Computed values

- Hg4ZnS2Te3 (R3m), lattice parameters set to Cd4ZnS2Te3 values: PET-MAD-S 1.6 (machine-learned potential) (remark: without LO-TO splitting) highest phonon wavenumber at q = 0 (without LO–TO splitting) 272 cm⁻¹
- cubic copper(I) nitride, (110) in-plane biaxial strain of +1.6%: MS-B86bl theoretical lowest direct band-gap energy E_dir 0.655 eV; vs measured: Cu3N (cubic anti-ReO3, Pm-3m): smallest direct gap 1.68 eV (film, 300 K, FTIR transmission and reflection)
- ScMoN3 (Ama2): HSEsol theoretical VBM–CBM gap 1.63 eV
- W3Mo6MnCr2 (Imm2): HSE06 hybrid DFT theoretical VBM–CBM gap 0.00 eV
- Ta2W3N5 (P-6m2): PET-OMat-S (machine-learned potential) incompressibility 339 GPa
- InScCu4 (F-43m): MS0 DOS near EF (about ±0.2 eV) 0.097 states/eV per atom
- Hg2AgAlS4 (I-42m): DFT-LDA electron band mass 0.08 mₑ
- Cu4SiGeTe6 (Cm): PET-OMat-S (machine-learned potential) (remark: without LO-TO splitting) highest phonon wavenumber at q = 0 (without LO–TO splitting) 328 cm⁻¹
- Pd2AuCu3 (P4/mmm): r2SCAN+SOC enthalpy of formation -0.13 eV/atom
- Cs4TlI4Cl (I4): r2SCAN meta-GGA volume per atom 53.6 Å³/atom
- Ta5W2 (R-3m): PET-OMAD-S (machine-learned potential) single-crystal elastic constant C44 40.91 GPa, ν (Hill average) 0.402, longitudinal acoustic velocity (polycrystalline average) 3.801 km/s, aggregate shear-wave velocity VS 1.541 km/s, Debye temperature (elastic) 202.0 K
- CaFe2Si2 (I4/mmm), uniaxial strain ε = +2% along [100]: PBEsol+SOC theoretical VBM–CBM gap 0.00 eV